Computed values

Q: What does PBE0 give for ordered WSe0.5Te1.5 [P3m1, no. 156] (uniaxial strain ε = +2.4% along [11-20])?
A: The calculated minimum direct band gap is 1.895 eV.

Task: estimate the HSE06@PBE result for MgInAlO4 [Imma, no. 74].
Answer: calculated minimum direct band gap 4.079 eV

Q: What does HSE06@PBE give for LiAgH2 [R-3m, no. 166]?
A: The calculated minimum direct band gap is 1.552 eV.

Q: What does GLLB-SC give for LiAgCl2 [R-3m, no. 166]?
A: The calculated minimum direct band gap is 5.351 eV.

Q: What does GW (G0W0@PBEsol) give for WO3 [Pm-3m] (+1.5% biaxial strain in the (001) plane)?
A: The calculated minimum direct band gap is 2.082 eV.
As measured, unstrained WO3 (P21/c) has a smallest direct gap of 3.5 eV (direct optical gap, photoelectrochemical).

Q: What does HSE06@PBE give for ordered Cd0.75Zn0.25S [Pm, no. 6] (-0.5% (001) biaxial strain)?
A: The calculated minimum direct band gap is 2.189 eV.

Q: What does PBE0@PBE give for willemite-II Si3N4 (uniaxial strain ε = +1% along [001])?
A: The calculated minimum direct band gap is 6.359 eV.
Experimentally, unstrained Si3N4 (γ, spinel, Fd-3m) has a band gap of 5.05 eV.

Q: What does DFT (PBEsol) give for orthorhombic-I HfO2?
A: The calculated minimum direct band gap is 4.000 eV.
Experimentally, HfO2 (phase not stated) has a smallest direct gap of 5.9 eV.

Q: What does LAK give for CaH2GeO4 [I-42d] (at 9 GPa)?
A: The calculated minimum direct band gap is 5.522 eV.

Q: What does HSE06 hybrid DFT give for Mg2C [Fm-3m]?
A: The calculated minimum direct band gap is 2.316 eV.

Task: estimate the DFT (PBEsol) result for vacancy-ordered double perovskite Cs2SnCl6 [Fm-3m] (at 2 GPa).
Answer: calculated minimum direct band gap 2.361 eV
Experiment gives Cs2SnCl6 (Fm-3m) at ambient pressure an optical gap of 4.39 eV (powder, UV-vis absorption edge).

Q: What does HSE06@PBE give for ordered Ga0.625Al0.375Se [P3m1, no. 156]?
A: The calculated minimum direct band gap is 2.072 eV.